V2MgO6 (space group C2/m, No. 12) by PET-MAD-S 1.6+D3(BJ) (machine-learned potential) -> volume 12.6 Å³/atom [lab value: volume 11.28 Å³/atom (diffraction)]
In2Pt2CdMg (space group P-4m2, No. 115) by GGA-PBEsol -> bulk modulus 98 GPa
Pt2Nb3V3 (space group R32, No. 155) by GGA-PBEsol -> bulk modulus 227 GPa
Ga2AgLiSe4 (space group I-4, No. 82) by HISS -> me* 0.19 m₀
RhCu2 (space group P-3m1) by optB88-vdW -> basal-plane ρλ 6.679 10⁻¹⁶ Ω m², (ρλ)_c 8.375 10⁻¹⁶ Ω m²
Pt2ZrS2Te4 (space group P3m1, No. 156), ε_biax = +2.25% in the (0001) plane by BEEF-vdW -> density of states within about 0.2 eV of the Fermi energy 0.473 states/eV per atom, strain energy per atom 6.689 meV/atom, mean in-plane stress σ∥ (positive = tensile) 1.859 GPa
PbZn2O4 (space group Fd-3m, No. 227) by SevenNet-0 (machine-learned potential) -> polycrystalline longitudinal elastic wave velocity vl 4.837 km/s, shear sound speed (polycrystalline) 2.026 km/s, Debye temperature from elastic constants 291.4 K
Al4Co5Ge (space group P4/mmm, No. 123) by r²SCAN -> lowest ω_opt(Γ) (< 0 if imaginary) 93.57 cm⁻¹
Mg3TaN3 (space group Cmcm), -1% biaxial strain in the (100) plane by GGA-PBEsol (remark: without LO-TO splitting) -> ω_max(Γ) 844 cm⁻¹
ordered Si0.5Ge0.5 (space group Pmma, No. 51) by GFN1-xTB (tight binding) -> volume 23.1 Å³/atom
Li2ClBr (space group P-4m2), at 0.5 GPa by LDA -> calculated Eg 4.92 eV
Ni2Ir3 (space group C2/m, No. 12) by r²SCAN (remark: without LO-TO splitting) -> ω_max(Γ) 240 cm⁻¹
chalcopyrite TlAgSe2 by LDA -> bulk modulus 55 GPa
InIrHfMg (space group F-43m, No. 216) by LDA -> formation energy -0.50 eV/atom
ZnSnTe2 (space group P3m1, No. 156) by r²SCAN+rVV10 (remark: without LO-TO splitting) -> ω_max(Γ) 212 cm⁻¹
SrLiP (space group P-6m2, No. 187), ε_biax = -1.2% in the (11-20) plane by GGA-PBEsol -> strain energy per atom 2.169 meV/atom, mean in-plane stress σ∥ (positive = tensile) -1.358 GPa